Simulation summary

Q: What does r2SCAN+rVV10 give for Cl$_{6}$Na$_{2}$Po (space group Pnnm)?
A: The average volume per atom is 27 A^3/atom.

Task: estimate the r2SCAN result for AgCo$_{2}$Sc$_{4}$ (space group R$\bar{3}$m).
Answer: average volume per atom 18 A^3/atom

Q: What does r2SCAN give for FeGe$_{3}$Ta$_{4}$ (space group I4/mcm)?
A: The average volume per atom is 16 A^3/atom.

Task: estimate the r2SCAN result for Au$_{2}$Ba$_{6}$Pd (space group Pnnm).
Answer: average volume per atom 48 A^3/atom

Q: What does r2SCAN give for Cu$_{2}$Mg$_{8}$Ni (space group C2/m)?
A: The average volume per atom is 18 A^3/atom.

Q: What does r2SCAN give for FeGeY (space group I4/mmm)?
A: The average volume per atom is 19 A^3/atom.

Q: What does r2SCAN give for FeGeMo (space group F$\bar{4}$3m)?
A: The average volume per atom is 14 A^3/atom.

Q: What does r2SCAN give for K$_{3}$LiO$_{4}$Pt (space group C2/c)?
A: The average volume per atom is 16 A^3/atom.

Task: estimate the r2SCAN result for DyMg (space group Pm$\bar{3}$m).
Answer: average volume per atom 27 A^3/atom
Experiment gives it a volume of 27.13 Å³/atom (diffraction).

Task: estimate the r2SCAN+rVV10 result for C$_{5}$H$_{7}$ClN$_{2}$O$_{3}$S (space group P2$_{1}$/c).
Answer: average volume per atom 11 A^3/atom
In experiments on it, the volume is 11.12 Å³/atom (293 K, diffraction).

Q: What does r2SCAN give for Al$_{2}$AuBa (space group R$\bar{3}$m)?
A: The average volume per atom is 26 A^3/atom.

Task: estimate the r2SCAN result for AgNi$_{6}$S$_{8}$ (space group R$\bar{3}$).
Answer: average volume per atom 16 A^3/atom